First-principles data

- RuO2 in P42/mnm, -1.5% biaxial strain in the (001) plane: r²SCAN+SOC cell volume per atom 10.2 A^3/atom; vs experimental value: unstrained RuO2 (P42/mnm): volume 10.46 Å³/atom (diffraction)
- orthorhombic AuHf4Zn in Cmmm, no. 65: DFT (r2SCAN) cell volume per atom 20.0 A^3/atom
- trigonal Mo6Ta2Zr in P-31m, no. 162: DFT (PBEsol) cell volume per atom 16.3 A^3/atom
- trigonal Mo4NbRu in P3m1, no. 156: HISS cell volume per atom 15.3 A^3/atom
- La2Co3AgSi4 in C222: DFT (r2SCAN) cell volume per atom 17.1 A^3/atom
- Mg3Cu3Ge in R-3m: AM05 cell volume per atom 16.4 A^3/atom
- orthorhombic Hf2NZr in Cmmm, no. 65: MACE-MPA-0 (machine-learned potential) cell volume per atom 17.7 A^3/atom
- tetragonal Ge5Si in P-4m2, no. 115: SOGGA cell volume per atom 22.0 A^3/atom
- rhombohedral MgSSe3Sn3 in R3m, no. 160: vdW-DF2 (remark: doubtful: the cell's symmetry or starting geometry may have kept it from a lower structure) cell volume per atom 29.6 A^3/atom
- monoclinic SSeZr in P2_1/m, no. 11, +1.5% biaxial strain in the (100) plane: optPBE-vdW cell volume per atom 25.8 A^3/atom
- rhombohedral O3SbSc in R3m, no. 160: PBE0 cell volume per atom 14.9 A^3/atom
- tetragonal Pt3W in P4/mmm, no. 123: DFT (r2SCAN) cell volume per atom 15.3 A^3/atom
- tetragonal As2CSc2Y2 in I4/mmm, no. 139: DFT (LDA) cell volume per atom 19.0 A^3/atom
- Cs2Cd2SnTe4 in C2/m: DFT (r2SCAN) cell volume per atom 38.9 A^3/atom
- ZrNi2Ag3 in P6/mmm: hybrid DFT (HSE06) cell volume per atom 16.7 A^3/atom
- trigonal ordered In0.75Al0.25As0.5Sb0.5 in P3m1, no. 156, +1% uniaxial strain along [0001]: DFT (r2SCAN) cell volume per atom 30.4 A^3/atom
- cubic AuNb3 in Pm-3n, no. 223: HISS cell volume per atom 17.6 A^3/atom; vs experimental value: volume 17.56 Å³/atom (diffraction)
- rhombohedral LuO2Rb in R-3m, no. 166: DFT (r2SCAN) cell volume per atom 18.6 A^3/atom; vs experimental value: volume 15.98 Å³/atom (diffraction)
- orthorhombic NbRbS3 in Amm2, no. 38: MACE-MPA-0+D3(BJ) (machine-learned potential) (remark: doubtful: it relaxed to a cell whose proportions differ from the given one's by over 8%) cell volume per atom 25.2 A^3/atom
- cubic AgAuSn in F-43m, no. 216: hybrid DFT (HSE06) cell volume per atom 22.5 A^3/atom
- Nb2Co3NiSi4 in C222: DFT (PBEsol) cell volume per atom 12.5 A^3/atom
- tetragonal PbS2 in I4/mcm, no. 140: DFT (r2SCAN) cell volume per atom 23.8 A^3/atom
- hexagonal Al3Cu3Rh2 in P-62m, no. 189: SevenNet-l3i5 (machine-learned potential) cell volume per atom 14.1 A^3/atom
- orthorhombic ordered GeSe0.25Te0.75 in Cmmm, no. 65: DFT (PBEsol) cell volume per atom 24.6 A^3/atom
- cubic InLiPdZr in F-43m, no. 216: WC cell volume per atom 17.0 A^3/atom
- rhombohedral ordered Hg0.2Zn0.8S0.2Se0.8 in R3m, no. 160, -0.5% biaxial strain in the (10-10) plane: MACE-MPA-0 (machine-learned potential) cell volume per atom 24.2 A^3/atom
- Tl2PbGeBr6 in R3: SevenNet-l3i5 (machine-learned potential) cell volume per atom 41.1 A^3/atom
- tetragonal CuNb2Sn in P4/mmm, no. 123: hybrid DFT (HSE06) cell volume per atom 17.1 A^3/atom
- tetragonal Ga3LaSc2 in P4/mmm, no. 123: hybrid DFT (HSE06) cell volume per atom 21.3 A^3/atom
- monoclinic ordered Sr2Zn0.5Cd0.5PAs in Pm, no. 6: r²SCAN+D3(BJ) cell volume per atom 28.3 A^3/atom
- GaN, +1% biaxial strain in the (10-10) plane: PBE0 cell volume per atom 11.5 A^3/atom; vs experimental value: unstrained GaN (P63mc): volume 11.52 Å³/atom (diffraction)
- BaGa2As2 in R-3m: DFT (r2SCAN) cell volume per atom 26.0 A^3/atom; vs experimental value: BaGa2As2 (P21/c): volume 25.62 Å³/atom (200 K, diffraction)